DFT results

Q: What does HSE06 hybrid DFT give for CaRu3SnGe [No. 187]?
A: The magnetic moment is 0.33 μB/atom.

Task: estimate the DFT (PBEsol) result for MgSc3Co2 [No. 123].
Answer: magnetic moment 0.15 μB/atom

Task: estimate the r2SCAN+rVV10 result for PdFe8 [No. 139].
Answer: magnetic moment 2.47 μB/atom

Q: What does r2SCAN+SOC give for ZrCoNiSi2 [I-4m2] (+2% uniaxial strain along [001])?
A: The magnetic moment is 0.25 μB/atom.

In the lab, unstrained Fe3Al (Fm-3m) shows a saturation moment per atom of 1.3 μB.
Task: estimate the DFT (PBEsol) result for D03 triiron aluminide (ε_biax = +1% in the (001) plane).
Answer: magnetic moment 1.45 μB/atom

Q: What does DFT (PBEsol) give for LaCo2SiAs [No. 107]?
A: The magnetic moment is 0.25 μB/atom.

Task: estimate the HSE06 hybrid DFT result for RuCuBi2O6 [No. 146] (at 2 GPa) (remark: not the ground state).
Answer: magnetic moment 0.30 μB/atom

Q: What does DFT (PBEsol) give for FeSbS [No. 31]?
A: The magnetic moment is 0.20 μB/atom.

Task: estimate the rVV10 result for CdI2-type manganese(IV) oxide.
Answer: magnetic moment 1.00 μB/atom

Task: estimate the PBEsol+SOC result for Mn2CoZn [No. 99] (ε_biax = -1.5% in the (100) plane).
Answer: magnetic moment 1.64 μB/atom

Q: What does WC give for HfTiMoCo [P4mm]?
A: The magnetic moment is 0.07 μB/atom.

Task: estimate the WC result for VZn2 [No. 191] (constrained to the VCu2 lattice).
Answer: magnetic moment 0.38 μB/atom

Task: estimate the DFT-LDA result for MnGa [No. 63] ([100], [010] shear strain component = +2.4%).
Answer: magnetic moment 1.30 μB/atom

Task: estimate the DFT (PBEsol) result for anti-ThCr2Si2-type Gd2BiO2 (+2% (001) biaxial strain, out-of-plane dimension fixed).
Answer: magnetic moment 2.79 μB/atom

Q: What does HSE06 hybrid DFT give for BaIr [R-3m] (at 8 GPa) (remark: doubtful)?
A: The magnetic moment is 0.03 μB/atom.

As measured, Fe0.25Ni0.75 (Pm-3m) has a saturation moment per atom of 1.22 μB (single crystal, 300 K, atomically ordered, volume magnetization).
Q: What does r2SCAN meta-GGA give for FeNi3 [No. 139]?
A: The magnetic moment is 1.27 μB/atom.

Q: What does DFT (PBEsol) give for Mn5Cu [No. 65] (remark: doubtful)?
A: The magnetic moment is 0.17 μB/atom.

Q: What does PBEsol+SOC give for Sc3CoNi2 [No. 123]?
A: The magnetic moment is 0.04 μB/atom.

Q: What does r2SCAN meta-GGA give for SrZrCo2 [No. 123] (constrained to the CaZrCo2 lattice)?
A: The magnetic moment is 0.34 μB/atom.

Task: estimate the optB88-vdW+SOC result for Zr2Co2Ag [Immm].
Answer: magnetic moment 0.11 μB/atom

Q: What does r2SCAN meta-GGA give for RbReCl6 [R-3] (on the lattice of CsReCl6)?
A: The magnetic moment is 0.25 μB/atom.

Task: estimate the r2SCAN+SOC result for CsCl-type iron monoaluminide.
Answer: magnetic moment 0.40 μB/atom

Task: estimate the DFT (PBEsol) result for Gd3ScO [No. 221] (ε_biax = +2.4% in the (001) plane) (remark: not the ground state).
Answer: magnetic moment 4.33 μB/atom

Q: What does BLYP give for SrRuPb2O6 [No. 148]?
A: The magnetic moment is 0.19 μB/atom.

Q: What does r2SCAN+rVV10 give for NiZrO3 [No. 148]?
A: The magnetic moment is 0.40 μB/atom.

Q: What does vdW-DF2 give for Ba3Fe2PbO9 [No. 164] (remark: not the ground state)?
A: The magnetic moment is 0.51 μB/atom.

Task: estimate the DFT (PBEsol) result for Mn3Si [Fm-3m] (-3.6% uniaxial strain along [001]) (remark: doubtful).
Answer: magnetic moment 0.29 μB/atom

Q: What does TM give for TiSiCSn [No. 160]?
A: The magnetic moment is 0.09 μB/atom.

Q: What does HSE06 hybrid DFT give for ReFeB2 [No. 38]?
A: The magnetic moment is 0.79 μB/atom.

When Fe2NiGa (F-43m) is measured, the saturation moment per atom is 1.222 μB (inverse Heusler, Hg2CuTi type, SQUID magnetometry).
Task: estimate the PBEsol+SOC result for inverse Heusler Fe2NiGa.
Answer: magnetic moment 1.20 μB/atom

Task: estimate the HSE06 hybrid DFT result for Ca3Fe2PbO9 [P-3m1] (on the lattice of Ba3Fe2PbO9).
Answer: magnetic moment 0.53 μB/atom

Q: What does LAK give for NiPtO3 [No. 148]?
A: The magnetic moment is 0.00 μB/atom.